formula, symmetry, case, theory, remark, result, experiment
In2GaAl2P5, R3m, -, HSE06+D3(BJ), -, theoretical smallest direct gap 1.990 eV, -
Pb2HgSe3 (lead mercury selenide), No. 71, -, SCAN, doubtful, density of states within about 0.2 eV of the Fermi level 0.084 states/eV per atom, -
willemite-II Si3N4, -, "(111) biaxial strain, ε = -1%", PBE, -, volume 9.6 Å³/atom, "unstrained Si3N4 (P63/m): volume = 10.39 Å³/atom (200 K, diffraction)"
2H delafossite AlCuO2, -, "(0001) biaxial strain, ε = +1.2%", PBEsol, -, lowest optical phonon at the zone centre (negative if imaginary) 71.05 cm⁻¹; mean electronic relative permittivity 5.572, "unstrained AlCuO2 (R-3m): electronic permittivity = 5.1 (single crystal, in the basal plane, fit to refractive-index dispersion from interference fringes)"